Calculated properties

crystal & symmetry & case & functional & remark & result & lab value \\
\hline
GeS4Se4Sn2Ti & C2, No. 5 & - & PET-OMAD-S (machine-learned potential) & - & isotropic shear modulus μ (Hill approximation) 9.82 GPa; Hill-averaged Young's modulus 24.27 GPa; Hill-averaged Poisson ratio 0.236; aggregate compressional wave velocity V$_{P}$ 2.623 km/s; transverse wave speed c$_{T}$ in a polycrystalline solid 1.542 km/s; Debye temperature from elastic wave velocities 169.9 K & - \\
KBa$_{4}$Bi$_{3}$O & I4/mcm & on the lattice of KBa4Sb3O & r2SCAN+D3(BJ)-ATM & - & isotropic shear modulus μ (Hill approximation) 19.65 GPa; Hill-averaged Young's modulus 49.08 GPa; second-order elastic constant C$_{11}$ 60.99 GPa; second-order elastic constant C$_{12}$ 16.13 GPa; second-order elastic constant C$_{13}$ 21.58 GPa & - \\
Pb$_{2}$ZnSeTe$_{2}$ & P3m1 & at 3 GPa & DFT-LDA & - & isotropic shear modulus μ (Hill approximation) 15.54 GPa; Hill-averaged Young's modulus 43.30 GPa; second-order elastic constant C$_{11}$ 77.93 GPa; second-order elastic constant C$_{12}$ 61.81 GPa; second-order elastic constant C$_{13}$ 59.42 GPa; second-order elastic constant C$_{33}$ 94.38 GPa & - \\
HfGe$_{5}$N$_{8}$ & I$\bar{4}$ & - & PET-MAD-S 1.6 (machine-learned potential) & - & isotropic shear modulus μ (Hill approximation) 69.65 GPa; Hill-averaged Young's modulus 185.9 GPa; second-order elastic constant C$_{11}$ 236.7 GPa; second-order elastic constant C$_{12}$ 190.7 GPa; second-order elastic constant C$_{13}$ 153.3 GPa; second-order elastic constant C$_{33}$ 224.1 GPa & - \\
MgZnSc$_{4}$O$_{8}$ & F$\bar{4}$3m & - & SevenNet-0+D3(BJ) (machine-learned potential) & - & isotropic shear modulus μ (Hill approximation) 61.71 GPa; Hill-averaged Young's modulus 162.3 GPa; second-order elastic constant C$_{11}$ 208.7 GPa; second-order elastic constant C$_{12}$ 115.2 GPa; second-order elastic constant C$_{44}$ 74.30 GPa; Hill-averaged Poisson ratio 0.315 & - \\
LaAlGa$_{2}$O$_{6}$ & R3 & - & MACE-MPA-0 (machine-learned potential) & - & isotropic shear modulus μ (Hill approximation) 64.17 GPa; Hill-averaged Young's modulus 170.6 GPa; second-order elastic constant C$_{11}$ 294.6 GPa; second-order elastic constant C$_{12}$ 141.0 GPa; second-order elastic constant C$_{13}$ 92.68 GPa; second-order elastic constant C$_{33}$ 263.4 GPa & - \\
W$_{3}$Mo$_{3}$Co$_{7}$ & R3m & - & MACE-MPA-0 (machine-learned potential) & - & isotropic shear modulus μ (Hill approximation) 101.9 GPa; Hill-averaged Young's modulus 268.4 GPa; second-order elastic constant C$_{11}$ 389.7 GPa; second-order elastic constant C$_{12}$ 167.6 GPa; second-order elastic constant C$_{13}$ 167.3 GPa; second-order elastic constant C$_{33}$ 426.8 GPa & - \\
2H-MoSe2 & P63/mmc & at 1 GPa & rev-vdW-DF2 & - & isotropic shear modulus μ (Hill approximation) 40.03 GPa; Hill-averaged Young's modulus 97.64 GPa; second-order elastic constant C$_{11}$ 184.8 GPa; second-order elastic constant C$_{12}$ 45.03 GPa; second-order elastic constant C$_{13}$ 16.94 GPa & MoSe2 (P63/mmc) at ambient pressure: C11 = 191 GPa (single crystal, micro-Brillouin light scattering), C12 = 49 GPa (single crystal, micro-Brillouin light scattering) \\
NbMoN2 & P-6m2 & - & PET-MAD-S 1.6 (machine-learned potential) & - & isotropic shear modulus μ (Hill approximation) 134.7 GPa; Hill-averaged Young's modulus 345.5 GPa; second-order elastic constant C$_{11}$ 421.0 GPa; second-order elastic constant C$_{12}$ 202.6 GPa; second-order elastic constant C$_{13}$ 154.5 GPa; second-order elastic constant C$_{33}$ 517.4 GPa & - \\
In$_{2}$BP$_{2}$As & Imm2 & - & MACE-MPA-0 (machine-learned potential) & - & isotropic shear modulus μ (Hill approximation) 26.68 GPa; Hill-averaged Young's modulus 70.62 GPa; Hill-averaged Poisson ratio 0.324; Vickers hardness predicted by an empirical model 4.028 GPa; aggregate compressional wave velocity V$_{P}$ 4.643 km/s; transverse wave speed c$_{T}$ in a polycrystalline solid 2.371 km/s & - \\
Ca$_{3}$PbSe & Pm$\bar{3}$m & at 1 GPa & DFT (PBEsol) & doubtful: differences from other cells or methods may come from unequal k-meshes, smearings or other settings & isotropic shear modulus μ (Hill approximation) 24.15 GPa; Hill-averaged Young's modulus 60.18 GPa; second-order elastic constant C$_{11}$ 103.8 GPa; second-order elastic constant C$_{12}$ 7.36 GPa; second-order elastic constant C$_{44}$ 14.60 GPa; Hill-averaged Poisson ratio 0.246 & - \\
ScYN$_{2}$ & P4/mmm & - & DFT-LDA & - & isotropic shear modulus μ (Hill approximation) 149.2 GPa; Hill-averaged Young's modulus 357.8 GPa; second-order elastic constant C$_{11}$ 393.1 GPa; second-order elastic constant C$_{12}$ 103.3 GPa; second-order elastic constant C$_{13}$ 96.24 GPa; second-order elastic constant C$_{33}$ 404.7 GPa & - \\
ZnNiTi$_{2}$O$_{6}$ & R3 & - & rigid-ion Morse (force field) & - & isotropic shear modulus μ (Hill approximation) 78.37 GPa; Hill-averaged Young's modulus 203.9 GPa; second-order elastic constant C$_{11}$ 333.8 GPa; second-order elastic constant C$_{12}$ 132.5 GPa; second-order elastic constant C$_{13}$ 83.33 GPa; second-order elastic constant C$_{33}$ 282.6 GPa & - \\
Mg$_{2}$CdZnSe$_{4}$ & C2/m & - & DFT (PBEsol) & - & isotropic shear modulus μ (Hill approximation) 35.78 GPa; Hill-averaged Young's modulus 91.65 GPa; Hill-averaged Poisson ratio 0.281; aggregate compressional wave velocity V$_{P}$ 4.611 km/s; transverse wave speed c$_{T}$ in a polycrystalline solid 2.545 km/s & - \\
Ga$_{5}$NP$_{3}$As & Cm & - & PET-OMat-S (machine-learned potential) & - & isotropic shear modulus μ (Hill approximation) 51.14 GPa; Hill-averaged Young's modulus 126.2 GPa & - \\
InGa3Al2N6 & P3m1 & - & SevenNet-0 (machine-learned potential) & - & isotropic shear modulus μ (Hill approximation) 84.28 GPa; Hill-averaged Young's modulus 217.9 GPa; second-order elastic constant C$_{11}$ 293.9 GPa; second-order elastic constant C$_{12}$ 127.2 GPa; second-order elastic constant C$_{13}$ 103.1 GPa; second-order elastic constant C$_{33}$ 321.3 GPa & - \\
Hf$_{4}$TiN$_{5}$ & C2/m & - & PET-OMAD-S (machine-learned potential) & - & isotropic shear modulus μ (Hill approximation) 153.6 GPa; Hill-averaged Young's modulus 379.1 GPa; Hill-averaged Poisson ratio 0.234; aggregate compressional wave velocity V$_{P}$ 5.938 km/s; transverse wave speed c$_{T}$ in a polycrystalline solid 3.498 km/s; Debye temperature from elastic wave velocities 518.8 K & - \\
GeSSe & P3m1 & - & rev-vdW-DF2 & - & isotropic shear modulus μ (Hill approximation) 16.50 GPa; Hill-averaged Young's modulus 43.01 GPa; second-order elastic constant C$_{11}$ 97.88 GPa; second-order elastic constant C$_{12}$ 44.17 GPa; second-order elastic constant C$_{13}$ 20.77 GPa; second-order elastic constant C$_{33}$ 30.33 GPa & - \\
Cd$_{5}$S$_{2}$Se$_{2}$Te & I4mm & - & PET-MAD-S 1.6 (machine-learned potential) & - & isotropic shear modulus μ (Hill approximation) 26.32 GPa; Hill-averaged Young's modulus 68.48 GPa; second-order elastic constant C$_{11}$ 101.8 GPa; second-order elastic constant C$_{12}$ 42.59 GPa; second-order elastic constant C$_{13}$ 41.67 GPa; second-order elastic constant C$_{33}$ 69.51 GPa & - \\
PI$_{3}$ & P6$_{3}$ & - & rev-vdW-DF2 & - & isotropic shear modulus μ (Hill approximation) 6.81 GPa; Hill-averaged Young's modulus 16.46 GPa; second-order elastic constant C$_{11}$ 21.04 GPa; second-order elastic constant C$_{12}$ 4.95 GPa; second-order elastic constant C$_{13}$ 4.97 GPa & - \\
TaAs & P6$_{3}$/mmc & - & MACE-MPA-0 (machine-learned potential) & - & isotropic shear modulus μ (Hill approximation) 111.1 GPa; Hill-averaged Young's modulus 286.2 GPa; relative energy E$_{rel}$ (reference: I41md structure) 30.39 meV atom⁻¹ & - \\
In6GaPAs6 & Imm2 & - & SevenNet-0+D3(BJ) (machine-learned potential) & - & isotropic shear modulus μ (Hill approximation) 19.63 GPa; Hill-averaged Young's modulus 52.44 GPa & - \\
Al$_{5}$P$_{3}$Sb$_{2}$ & R3m & - & MACE-MPA-0 (machine-learned potential) & - & isotropic shear modulus μ (Hill approximation) 31.97 GPa; Hill-averaged Young's modulus 84.03 GPa; second-order elastic constant C$_{11}$ 121.3 GPa; second-order elastic constant C$_{12}$ 51.51 GPa; second-order elastic constant C$_{13}$ 49.49 GPa; second-order elastic constant C$_{33}$ 135.4 GPa & - \\
PbCl$_{2}$ & Fm$\bar{3}$m & - & SevenNet-0 (machine-learned potential) & - & isotropic shear modulus μ (Hill approximation) 9.13 GPa; Hill-averaged Young's modulus 25.06 GPa; second-order elastic constant C$_{11}$ 58.71 GPa; second-order elastic constant C$_{12}$ 19.81 GPa; second-order elastic constant C$_{44}$ 5.20 GPa; Hill-averaged Poisson ratio 0.373 & PbCl2 (orthorhombic, Pnma): shear modulus = 10.24 GPa (single crystal, 298 K, isotropic Hill average from single-crystal elastic constants, Brillouin scattering), Poisson's ratio = 0.342 (single crystal, 298 K, isotropic Hill average from single-crystal elastic constants, Brillouin scattering) \\
HfS$_{2}$ & P2$_{1}$/c & - & SevenNet-0 (machine-learned potential) & - & isotropic shear modulus μ (Hill approximation) 34.02 GPa; Hill-averaged Young's modulus 86.98 GPa & - \\
YAlN$_{2}$ & R$\bar{3}$m & - & PET-MAD-S 1.6+D3(BJ) (machine-learned potential) & - & isotropic shear modulus μ (Hill approximation) 113.6 GPa; Hill-averaged Young's modulus 284.6 GPa; second-order elastic constant C$_{11}$ 353.1 GPa; second-order elastic constant C$_{12}$ 127.2 GPa; second-order elastic constant C$_{13}$ 83.33 GPa; second-order elastic constant C$_{33}$ 433.6 GPa & - \\
Sn4S7Se & P3m1 & - & PET-MAD-S 1.6+D3(BJ) (machine-learned potential) & - & isotropic shear modulus μ (Hill approximation) 22.38 GPa; Hill-averaged Young's modulus 56.49 GPa; second-order elastic constant C$_{11}$ 127.5 GPa; second-order elastic constant C$_{12}$ 43.81 GPa; second-order elastic constant C$_{13}$ 12.98 GPa; second-order elastic constant C$_{33}$ 37.24 GPa & - \\
graphite (C) & P6$_{3}$/mmc & - & rVV10 & - & isotropic shear modulus μ (Hill approximation) 114.0 GPa; Hill-averaged Young's modulus 275.0 GPa; energy relative to the diamond cubic phase -150.6 meV atom⁻¹; Hill-averaged Poisson ratio 0.206 & shear modulus = 9.7 GPa (graphite, polycrystal, 298 K, isotropic graphite, extrapolated to zero porosity), Young's modulus = 1000 GPa (graphite, single crystal, whisker, tensile along whisker axis), Poisson's ratio = 0.31 (graphite, polycrystal, 298 K, isotropic graphite, extrapolated to zero porosity) \\
zinc-blende InP & F$\bar{4}$3m & - & SevenNet-l3i5 (machine-learned potential) & - & isotropic shear modulus μ (Hill approximation) 37.64 GPa; Hill-averaged Young's modulus 94.54 GPa; relative energy E$_{rel}$ (reference: R$\bar{3}$m structure) -110.1 meV atom⁻¹ & shear modulus = 36.5 GPa (zincblende, isotropic polycrystal average), Young's modulus = 86 GPa \\
Lu$_{2}$TaNbO$_{8}$ & P2 & - & MACE-MPA-0 (machine-learned potential) & - & isotropic shear modulus μ (Hill approximation) 53.96 GPa; Hill-averaged Young's modulus 139.4 GPa; Hill-averaged Poisson ratio 0.292; aggregate compressional wave velocity V$_{P}$ 4.621 km/s; transverse wave speed c$_{T}$ in a polycrystalline solid 2.505 km/s; Debye temperature from elastic wave velocities 362.5 K & - \\
dhcp Mg & P6$_{3}$/mmc & started as P63/mmc & DFT (PBEsol) & - & isotropic shear modulus μ (Hill approximation) 18.93 GPa; Hill-averaged Young's modulus 48.58 GPa; second-order elastic constant C$_{11}$ 62.86 GPa; second-order elastic constant C$_{12}$ 25.97 GPa; second-order elastic constant C$_{13}$ 22.04 GPa; second-order elastic constant C$_{33}$ 71.00 GPa & Mg (hcp, P63/mmc): shear modulus = 17 GPa, Young's modulus = 44 GPa \\
BaSrAl8 & Cmmm & - & MACE-MPA-0 (machine-learned potential) & - & isotropic shear modulus μ (Hill approximation) 27.96 GPa; Hill-averaged Young's modulus 71.71 GPa & - \\